Calculations on SrAuZnGa (R3m) with hybrid DFT (HSE06) yield a lowest optical phonon frequency at Γ (imaginary shown as negative) of 58.20 cm⁻¹.
Calculations on BaCa₂Br₆ (P3̄1m) (+2.4% uniaxial strain along [0001]) with DFT (LDA) yield a lowest optical phonon frequency at Γ (imaginary shown as negative) of 14.59 cm⁻¹.
Calculations on BeCdZn₂Se₄ (R3m) with DFT (r2SCAN) yield a lowest optical phonon frequency at Γ (imaginary shown as negative) of 33.54 cm⁻¹, a mean electronic dielectric constant ε∞ of 6.257 and an orientationally averaged refractive index in the long-wavelength limit of 2.502.
Calculations on L11 PtCu (at 6 GPa) with rev-vdW-DF2 yield a lowest optical phonon frequency at Γ (imaginary shown as negative) of 115.3 cm⁻¹.
With DFT (r2SCAN), we obtain for half-Heusler NbRuSb (F4̄3m) a lowest optical phonon frequency at Γ (imaginary shown as negative) of 187.2 cm⁻¹, a mean electronic dielectric constant ε∞ of 20.16, a κl,avg (300 K) of 23.88 W/(m K), a mean phonon thermal conductivity κph at 300 K, excluding phonon-isotope scattering of 24.75 W/(m K), an orientationally averaged refractive index in the long-wavelength limit of 4.490 and a birefringence Δn (ne − no) of 0.000.
Calculations on TaRu₂In (Fm3̄m) with DFT (r2SCAN) yield a lowest optical phonon frequency at Γ (imaginary shown as negative) of 142.9 cm⁻¹.
Calculations on Mn₈B₃C (P422) with DFT (r2SCAN) yield a lowest optical phonon frequency at Γ (imaginary shown as negative) of -173.0 cm⁻¹.
As measured, ZnSe (F-43m) has a thermal conductivity of 13.3 W/(m K) (295 K) and a thermal conductivity of 18 W/(m K) (300 K, CVD material). As measured, ZnSe (cubic, F-43m) has a thermal conductivity of 18 W/(m K) (single crystal). With DFT (r2SCAN), we obtain for zinc(II) selenide (ZnSe) (P3m1) a lowest optical phonon frequency at Γ (imaginary shown as negative) of 26.08 cm⁻¹, a κl,avg (300 K) of 13.70 W/(m K), a κL perpendicular to c at 300 K of 14.34 W/(m K), a κL along the c axis at 300 K of 12.40 W/(m K) and a mean phonon thermal conductivity κph at 300 K, excluding phonon-isotope scattering of 14.35 W/(m K).
With EAM (force field), we obtain for cubic titanium trialuminide (+1% biaxial strain in the (001) plane) a lowest optical phonon frequency at Γ (imaginary shown as negative) of 218.6 cm⁻¹.
Calculations on Ga₄Al₄TeSe₇ (P3m1) (-2% uniaxial strain along [11-20]) with r2SCAN+D3(BJ) yield a lowest optical phonon frequency at Γ (imaginary shown as negative) of 12.60 cm⁻¹.
Calculations on BeCdSn₂P₄ (I4̄) with DFT (r2SCAN) yield a lowest optical phonon frequency at Γ (imaginary shown as negative) of 81.65 cm⁻¹, a κl,avg (300 K) of 18.14 W/(m K), a κL perpendicular to c at 300 K of 18.62 W/(m K), a κL along the c axis at 300 K of 17.18 W/(m K) and a mean phonon thermal conductivity κph at 300 K, excluding phonon-isotope scattering of 19.50 W/(m K).
With DFT-PBEsol, we obtain for InGaSb₂ (P4̄m2) a lowest optical phonon frequency at Γ (imaginary shown as negative) of 34.60 cm⁻¹.